First-principles data

rock salt barium monoxide in Fm-3m, no. 225, at 4 GPa; r2SCAN meta-GGA; calculated smallest direct gap 2.208 eV [experiment: BaO (NaCl type, Fm-3m) at ambient pressure: smallest direct gap 3.98 eV (single crystal, 2 K, direct gap at X point)]
cubic ordered BaHf0.5Zr0.5O3 in Fm-3m, no. 225, at 20 GPa; DD-r2SCANH; calculated smallest direct gap 5.904 eV
monoclinic Cd2MgSeTe2 in Cm, no. 8; HSE06 hybrid DFT; calculated smallest direct gap 1.914 eV
trigonal Al6NP5 in P3m1, no. 156; sX-LDA; calculated smallest direct gap 0.959 eV
monoclinic Cs2Cd2SnTe4 in C2/m, no. 12, -3% uniaxial strain along [100], other dimensions held; HISS; calculated smallest direct gap 2.258 eV
trigonal GaB2NP2 in P3m1, no. 156; B3LYP; calculated smallest direct gap 2.549 eV
K2BeGeTe4 in I-4, +3% biaxial strain in the (001) plane, other dimensions held; r2SCAN meta-GGA; calculated smallest direct gap 1.642 eV
rhombohedral HgBe4SSe4 in R3m, no. 160; HSE12s; calculated smallest direct gap 1.614 eV; hole eff. mass (directional harmonic avg.) 0.499 m_0
TlInMo2O8 in P-3m1; HSE06 hybrid DFT; calculated smallest direct gap 5.843 eV
orthorhombic silver tetrathiophosphate in Pmn2_1, no. 31, +1% biaxial strain in the (100) plane; DFT-LDA; calculated smallest direct gap 0.831 eV [experiment: unstrained Ag3PS4 (Pmn21): optical gap 2.43 eV (at room temperature, by diffuse reflectance)]
Li3AgCl4 in R3m, -1% biaxial strain in the (0001) plane; BLYP; calculated smallest direct gap 2.828 eV
hexagonal BiTeF in P6_3mc, no. 186; HSEsol; calculated smallest direct gap 1.908 eV
Sn2TaNbO7 in Cm, +3% uniaxial strain along [001], other dimensions held; DFT (PBEsol); calculated smallest direct gap 1.839 eV
triclinic Bi4O7 in P-1, no. 2, -2% biaxial strain in the (001) plane; HSE06 hybrid DFT; calculated smallest direct gap 2.316 eV [experiment: unstrained Bi4O7 (P-1): band gap 1.82 eV (powder, UV-vis diffuse reflectance)]
monoclinic Ba2Nb2O7 in C2/m, no. 12; rSCAN; calculated smallest direct gap 4.787 eV
orthorhombic ordered HfSn0.5Si0.5O4 in Cmm2, no. 35, on the lattice of Hf2SnTiO8; HSE06 hybrid DFT; calculated smallest direct gap 4.203 eV
tetragonal NaIn3P2Te2 in P-4m2, no. 115, -3% biaxial strain in the (001) plane, other dimensions held; DFT (PBEsol); calculated smallest direct gap 0.563 eV
Cs3NaMoWO8 in P3m1, +1% biaxial strain in the (0001) plane, other dimensions held; HSE06 hybrid DFT; calculated smallest direct gap 6.248 eV
rhombohedral NaPt2Se3 in R-3m, no. 166; HSE06 hybrid DFT; calculated smallest direct gap 1.465 eV
monoclinic HgSc2Se2Te2 in C2, no. 5, +1.5% biaxial strain in the (001) plane; r2SCAN meta-GGA; calculated smallest direct gap 1.593 eV
CdZn4Te5 in P3m1, +2% biaxial strain in the (0001) plane; HSE06 hybrid DFT; calculated smallest direct gap 1.839 eV
orthorhombic ordered Mg0.2Cd0.8S0.4Se0.6 in Imm2, no. 44, -1.5% biaxial strain in the (001) plane; HSE06 hybrid DFT; calculated smallest direct gap 1.944 eV
tetragonal BaCu2O2 in I4_1/amd, no. 141, +6.75% shear strain between [001] and [100]; HSE06 hybrid DFT; calculated smallest direct gap 2.526 eV
scheelite-type ScVO4 in I41/a, +1.5% biaxial strain in the (001) plane, other dimensions held; HSE06 hybrid DFT; calculated smallest direct gap 3.945 eV [experiment: unstrained ScVO4 (I41/amd): optical gap 3.49 eV (77 K, lowest band of the luminescence excitation spectrum)]